First-principles data

At the HSE06@PBE level, orthorhombic MgSn3O4 (space group Amm2) shows a calculated bandgap of 1.46 eV.
According to GGA-PBE, the (110) surface of SnSi2 (space group Imma) (3.9 Å film, hydrogen-capped) has a calculated bandgap of 2.99 eV.
According to r²SCAN+rVV10, orthorhombic Sn4Si3GeO16 (space group Imm2) has a calculated bandgap of 2.71 eV.
According to r²SCAN, the (11-20) face of trigonal Al3PAs2 (space group P3m1) (7.9 Å film) has a calculated bandgap of 1.59 eV.
At the PBE+D3(BJ) level, orthorhombic Mg6SbPAs2 (space group Fmm2) shows a calculated bandgap of 0.87 eV.
According to GGA-PBEsol, SiGe3S8 (space group C2) has a calculated bandgap of 1.52 eV.
At the LDA level, orthorhombic ordered Ga0.8Al0.2Sb (space group Imm2) shows a calculated bandgap of 0.39 eV. When Ga0.8Al0.2Sb (alloy, F-43m) is measured, the band gap is 0.94 eV (300 K, cast ingot, p-type 8.6e17 to 2.8e18 cm-3, optical).
At the HSE level, ZnTe (space group F-43m) shows a calculated bandgap of 2.50 eV. In the lab, ZnTe (F-43m) shows a band gap of 2.26 eV (bulk).
According to GGA-PBEsol, the (110) surface of Fe3MnPtNi (space group P4mm) (3.6 Å film) has a calculated bandgap of 0.00 eV.
According to HSE06@PBE, monoclinic Mg2Cd4SeTe5 (space group Cm) has a calculated bandgap of 1.81 eV.
According to GGA-PBEsol, the (010) surface of TiMoPt2Ni2 (space group Cm) (4.1 Å film) has a calculated bandgap of 0.00 eV.
At the RPBE level, the (001) surface of PdSe2 (space group Pa-3) (9.2 Å film) shows a calculated bandgap of 0.00 eV. When bulk PdSe2 (layered pentagonal, Pbca) is measured, the band gap is 0.5 eV (optical transmission and reflection).
At the GGA-PBE level, monoclinic MgZn2CdO4 (space group Pm) shows a calculated bandgap of 0.74 eV.
According to GGA-PBE, CdI2-type HfSe2 has a calculated bandgap of 0.27 eV. In the lab, it shows a band gap of 1.13 eV.
According to HSE06@PBE, rhombohedral MgSnSTe (space group R3m) has a calculated bandgap of 0.46 eV.
According to PW91, cubic SrSnO3 (space group Pm-3m) has a calculated bandgap of 1.13 eV. As measured, SrSnO3 (Pnma) has an optical gap of 3.88 eV (298 K, direct allowed transition, undoped, UV-visible absorption).
At the HSE06@PBE level, a 2D form of ordered GaTe0.5S0.5 shows a calculated bandgap of 1.63 eV.
At the LDA level, a 2D form of FeOCl-type ZrNBr (3 layers) shows a calculated bandgap of 1.74 eV.
At the HSE06@PBE level, β-AlGaO3 shows a calculated bandgap of 5.16 eV. Measurements on AlGaO3 (alloy, R-3c) find a band gap of 6.45 eV (film, XPS energy-loss onset).
According to LAK, the (010) surface of Al5P2As2Sb (space group Imm2) (8.1 Å film) has a calculated bandgap of 1.11 eV.
At the HSE level, a 2D form of orthorhombic B3P2N (space group Cmcm) (2 layers) shows a calculated bandgap of 0.86 eV.
At the HSE level, the (110) face of galena (PbS) (8.5 Å film) shows a calculated bandgap of 2.09 eV. In the lab, bulk PbS (Fm-3m) shows a band gap of 0.41 eV (bulk).
At the GFN1-xTB (tight binding) level, a 2D form of ZrPt3Se8 shows a calculated bandgap of 0.56 eV.
At the GGA-PBE level, the (11-20) face of CuPt-type GaAs0.5Sb0.5 (6.3 Å film) (remark: doubtful: so small a gap may close between the k-points) shows a calculated bandgap of 0.02 eV. In the lab, bulk GaAs0.5Sb0.5 (alloy, F-43m) shows a band gap of 0.81 eV.
At the HSE06@PBE level, the (100) face of tetragonal SrAgSF (space group P4/nmm) (8.1 Å film) shows a calculated bandgap of 1.92 eV.
At the HSE06@PBE level, a 2D form of 2H-WTe2 (3 layers) shows a calculated bandgap of 1.32 eV. Experiment gives WTe2 (1T', 6-layer polytype) a band gap of 0.06 eV (quantum spin Hall monolayer on bilayer graphene/6H-SiC, ARPES).
According to GGA-PBE, the (100) face of tetragonal Sr2ZrTiO6 (space group I4/m) (11.4 Å film) has a calculated bandgap of 2.97 eV.
At the GGA-PBE level, the (001) face of orthorhombic PdAg2 (space group Immm) (13.0 Å film) shows a calculated bandgap of 0.00 eV.
At the GGA-PBEsol level, the (100) surface of Mg2SnSiN4 (space group I-4) (4.7 Å film) shows a calculated bandgap of 0.85 eV.
At the GGA-PBE level, ReMoP2As2 (space group P1) shows a calculated bandgap of 0.00 eV.
According to LDA, the (100) face of orthorhombic ordered TaAs0.5P0.5 (space group Imm2) (10.1 Å film) has a calculated bandgap of 0.00 eV.
At the GGA-PBEsol level, TeO2 (space group P43212) shows a calculated bandgap of 2.81 eV. When it is measured, the optical gap is 3.75 eV (α).